Calculated properties

PBEsol gives MgCdSi2As2P2 (#81) (2/2 superlattice) a volume per atom of 22.1 A^3/atom.
PBE gives K2PtSeS (#59) (2/2 superlattice) a volume per atom of 26.6 A^3/atom.
Stillinger-Weber (force field) gives Zn4TeSeS2 (#115) (1/1 superlattice) a C44 of 40.72 GPa, a ν_VRH of 0.328, a longitudinal sound velocity v_l (polycrystalline) of 5.343 km/s, a v_t (polycrystal) of 2.704 km/s and a Debye temperature derived from elastic moduli of 317.5 K.
PBEsol predicts that an atomically thin sheet of GeBi2SeTe3 (two monolayers stacked with a 180° twist, selenium above bismuth) (remark: doubtful) has a work function Φ of 3.93 eV.
LDA gives Cs2SnGeBr6 (#123) (1/1 superlattice) (remark: doubtful: it includes the strain energy of another functional's geometry) a formation enthalpy of -1.42 eV/atom.
PBE predicts that PdRuFe4 (#67) (2/2 superlattice) has a volume per atom of 13.0 A^3/atom.
PET-OMat-S (machine-learned potential) gives TiGaAl2Sb4 (#115) a volume per atom of 30.7 A^3/atom.
PET-MAD-S 1.6+D3(BJ) (machine-learned potential) predicts that an atomically thin sheet of WSe2 (bilayer, one layer rotated by 180°, Se at the hollow site) has a bilayer E_bind per unit area of 0.452 J/m^2.
SevenNet-0 (machine-learned potential) gives Ta3AsP2 (#44) a volume per atom of 16.6 A^3/atom.
WC gives Pb4C2SiGe (#6) (2/2 superlattice) a near-Fermi-level density of states (DOS, window half-width ≈ 0.4 eV) of 0.247 states/eV per atom.
AM05 gives YAgSn (#186) (remark: doubtful: it includes the strain energy of another functional's geometry) a formation enthalpy of -0.65 eV/atom.
PBE gives LaYSc2O6 (#164) (1/1 superlattice) a reciprocal of the direction-averaged inverse hole effective mass of 1.649 m₀.
r²SCAN predicts that HfZrSn2O8 (#2) (1/1 superlattice) has an electron band mass of 0.43 m₀.
PBE predicts that ScAlIn2N4 (#10) (1/1 superlattice) has an avg. distance from Sc to its 6 NNs of 2.231 Å and an avg. distance from Al to its 6 NNs of 2.157 Å.
r²SCAN predicts that Hf2S2TeSe (P3m1) has a near-Fermi-level density of states (DOS, window half-width ≈ 0.4 eV) of 0.136 states/eV per atom.
Measurements on NiSi2 (Fm-3m) find a volume of 13.17 Å³/atom (diffraction). GFN1-xTB (tight binding) predicts that NiSi2 (#225) has a volume per atom of 15.0 A^3/atom.
LDA predicts that K4Cl2IBr (#13) (2/2 superlattice) has an electron band mass of 0.37 m₀.
PBEsol gives TiMo2RuN2 (#44) a volume per atom of 11.5 A^3/atom.
PBE predicts that YNbN2Se (#187) (remark: doubtful: it includes the strain energy of another functional's geometry) has a formation enthalpy of -1.29 eV/atom.
PET-OMAD-S (machine-learned potential) gives HfZrTi2Si2Ge2 (#6) (1/1 superlattice) a modulus of rigidity (Hill average) of 80.54 GPa, a VRH-averaged elastic modulus E of 201.7 GPa, an ω_max(Γ) of the simulation cell of 417.5 cm-1, a ν_VRH of 0.252, a longitudinal sound velocity v_l (polycrystalline) of 5.799 km/s and a v_t (polycrystal) of 3.340 km/s.
PBE predicts that Ba3SrBiSb (#44) (1/1 superlattice) has a density of 5.228 g/cm³, a mean nearest-neighbour distance of 3.578 Å, a lattice constant a of 5.269 Å, a unit-cell edge length b of 5.315 Å, a lattice constant c of 18.84 Å and an avg. distance from Bi to its 9 NNs of 3.734 Å.
PBE predicts that BaCdBiF (P4/nmm) has a lattice constant a of 4.709 Å, a lattice constant c of 9.976 Å, a density of 7.171 g/cm³, a mean nearest-neighbour distance of 2.878 Å and an avg. distance from Bi to its 4 NNs of 3.036 Å.
PBEsol predicts that HgZnSiSe4 (#82) has a formation enthalpy of -0.42 eV/atom.
PBEsol gives ordered Al0.5Ga0.5N (#115) (2/2 superlattice) a volume per atom of 10.9 A^3/atom.